Crystal	Space group	System	measured	Functional	Remark	Result
TiMoN2	P-6m2, No. 187	-	-	WC	-	N(E) within ~0.2 eV of EF 0.580 states/eV per atom; average vF 2.697 10⁵ m/s
Pd2CuIn	P-6m2, No. 187	on the lattice of Ag2CuIn	-	PBE	doubtful	N(E) within ~0.2 eV of EF 0.532 states/eV per atom
fcc Al	-	+1.6% biaxial strain in the (111) plane	unstrained Al (Fm-3m): plasma energy = 15.3 eV (Drude fit to optical data), plasma energy = 12.5 eV (298 K, intraband Drude strength, optical), plasma energy = 14.76 eV (Drude parameter), product of resistivity and mean free path = 7.6 10⁻¹⁶ Ω m² (single crystal, by Fuchs' model, residual resistivity against thickness)	r2SCAN	-	N(E) within ~0.2 eV of EF 0.361 states/eV per atom; average vF 15.22 10⁵ m/s; ħω_p (directional average) 12.40 eV; basal-plane Drude plasma energy ħω_p 12.52 eV; c-axis unscreened plasma energy 12.18 eV; orientation-averaged ρλ product 5.296 10⁻¹⁶ Ω m²
TaNb2	I4/mmm	-	-	PBE	-	N(E) within ~0.2 eV of EF 1.417 states/eV per atom; average vF 4.763 10⁵ m/s; GH 46.58 GPa; Young's modulus (Voigt–Reuss–Hill average) 128.6 GPa; elastic constant C11 262.1 GPa; elastic constant C12 135.8 GPa
anti-CdI2-type Ti2O	P-3m1	-	-	PBEsol	-	N(E) within ~0.2 eV of EF 0.365 states/eV per atom; average vF 3.621 10⁵ m/s; ħω_p (directional average) 3.628 eV; basal-plane Drude plasma energy ħω_p 2.971 eV; c-axis unscreened plasma energy 4.674 eV; orientation-averaged ρλ product 16.22 10⁻¹⁶ Ω m²
phi-AgIn2	-	at 4 GPa	-	r2SCAN	-	N(E) within ~0.2 eV of EF 0.360 states/eV per atom
beta-LiAl	-	-1.5% uniaxial strain along [111]	-	PBE+D4	-	N(E) within ~0.2 eV of EF 0.170 states/eV per atom; average vF 5.473 10⁵ m/s; E_strained − E_unstrained 1.316 meV per atom; applied uniaxial stress (σ > 0 for tension) -1.980 GPa
ZrTiN2	P-6m2	-	-	LDA	-	N(E) within ~0.2 eV of EF 0.265 states/eV per atom; average vF 4.373 10⁵ m/s
CaPd5	P6/mmm, No. 191	-	-	PBEsol	-	N(E) within ~0.2 eV of EF 0.859 states/eV per atom; ħω_p (directional average) 5.081 eV; basal-plane Drude plasma energy ħω_p 4.676 eV; c-axis unscreened plasma energy 5.807 eV; orientation-averaged ρλ product 8.913 10⁻¹⁶ Ω m²; ρλ figure of merit for basal-plane transport 11.17 10⁻¹⁶ Ω m²
Ba2N	R-3m, No. 166	+4.5% shear strain between [11-20] and [0001]	-	PBE	-	N(E) within ~0.2 eV of EF 0.653 states/eV per atom; average vF 2.772 10⁵ m/s
TaVN2	P-6m2, No. 187	-	-	PBE	-	N(E) within ~0.2 eV of EF 0.320 states/eV per atom; average vF 2.881 10⁵ m/s
rock-salt YS	Fm-3m, No. 225	-0.8% biaxial strain in the (001) plane	-	rev-vdW-DF2	-	N(E) within ~0.2 eV of EF 0.438 states/eV per atom; average vF 8.970 10⁵ m/s; E_strained − E_unstrained 2.287 meV per atom; average in-plane stress (σxx + σyy)/2 (tensile > 0) -2.279 GPa
WC-type ZrTe	-	+1.2% uniaxial strain along [0001]	-	PBEsol	doubtful	N(E) within ~0.2 eV of EF 0.136 states/eV per atom
α-WC	-	-	-	PBE	-	N(E) within ~0.2 eV of EF 0.145 states/eV per atom
rock-salt LaS	-	-	-	PBE	-	N(E) within ~0.2 eV of EF 0.562 states/eV per atom; average vF 7.008 10⁵ m/s; ħω_p (directional average) 5.848 eV; orientation-averaged ρλ product 10.92 10⁻¹⁶ Ω m²
D022 NbAl3	I4/mmm	-	-	r2SCAN	-	N(E) within ~0.2 eV of EF 0.116 states/eV per atom; ħω_p (directional average) 1.643 eV; basal-plane Drude plasma energy ħω_p 1.613 eV; c-axis unscreened plasma energy 1.702 eV; orientation-averaged ρλ product 74.26 10⁻¹⁶ Ω m²; ρλ figure of merit for basal-plane transport 78.87 10⁻¹⁶ Ω m²
Ge3Sn	P-4m2	-	-	AM05	-	N(E) within ~0.2 eV of EF 0.054 states/eV per atom
B19 TiPt	-	-	-	WC	-	N(E) within ~0.2 eV of EF 0.989 states/eV per atom; average vF 3.379 10⁵ m/s
β-La	-	-	-	PBE	-	N(E) within ~0.2 eV of EF 1.945 states/eV per atom; average vF 4.088 10⁵ m/s; ħω_p (directional average) 5.289 eV; orientation-averaged ρλ product 7.955 10⁻¹⁶ Ω m²
RhPtAgAl3	P4mm, No. 99	-	-	PBE	-	N(E) within ~0.2 eV of EF 0.369 states/eV per atom
rutile-type RuO2	-	on the lattice of RhO2	-	PBE	-	N(E) within ~0.2 eV of EF 0.561 states/eV per atom
hcp Y	-	-	-	PBE	-	N(E) within ~0.2 eV of EF 1.994 states/eV per atom; average vF 2.674 10⁵ m/s
rock-salt LaP	-	at 8 GPa	-	rSCAN	-	N(E) within ~0.2 eV of EF 0.081 states/eV per atom
NbB	Cmcm	on the lattice of WB	-	r2SCAN	-	N(E) within ~0.2 eV of EF 0.202 states/eV per atom; average vF 6.826 10⁵ m/s; ħω_p (directional average) 5.335 eV; orientation-averaged ρλ product 13.21 10⁻¹⁶ Ω m²
rutile OsO2	-	-3% biaxial strain in the (110) plane	-	PBEsol	-	N(E) within ~0.2 eV of EF 0.529 states/eV per atom; ħω_p (directional average) 3.731 eV; orientation-averaged ρλ product 12.49 10⁻¹⁶ Ω m²; E_strained − E_unstrained 51.21 meV per atom; average in-plane stress (σxx + σyy)/2 (tensile > 0) -27.39 GPa
PtCu	P-6m2, No. 187	-	-	r2SCAN	doubtful	N(E) within ~0.2 eV of EF 0.396 states/eV per atom
LaAl2Sb2	P-3m1, No. 164	on the lattice of LaAl2Ge2	-	r2SCAN	-	N(E) within ~0.2 eV of EF 0.561 states/eV per atom; ħω_p (directional average) 5.222 eV; basal-plane Drude plasma energy ħω_p 5.513 eV; c-axis unscreened plasma energy 4.584 eV; orientation-averaged ρλ product 12.93 10⁻¹⁶ Ω m²; ρλ figure of merit for basal-plane transport 11.72 10⁻¹⁶ Ω m²
ordered RuGe0.5Si0.5	P4/mmm, No. 123	-	-	LDA	-	N(E) within ~0.2 eV of EF 0.149 states/eV per atom
ZrOs	Pm-3m	-	-	PBEsol	-	N(E) within ~0.2 eV of EF 0.203 states/eV per atom; GH 108.8 GPa; Young's modulus (Voigt–Reuss–Hill average) 281.8 GPa; elastic constant C11 401.3 GPa; elastic constant C12 141.7 GPa; elastic constant C44 96.77 GPa
TiMo	Pm-3m, No. 221	-	-	PBEsol	-	N(E) within ~0.2 eV of EF 1.685 states/eV per atom; average vF 4.243 10⁵ m/s; ħω_p (directional average) 8.656 eV; orientation-averaged ρλ product 3.649 10⁻¹⁶ Ω m²
cubic Laves phase SrIr2	-	-	-	MS2	-	N(E) within ~0.2 eV of EF 0.994 states/eV per atom
ZrHfC	R3m, No. 160	-	-	revPBE	-	N(E) within ~0.2 eV of EF 0.504 states/eV per atom; average vF 3.913 10⁵ m/s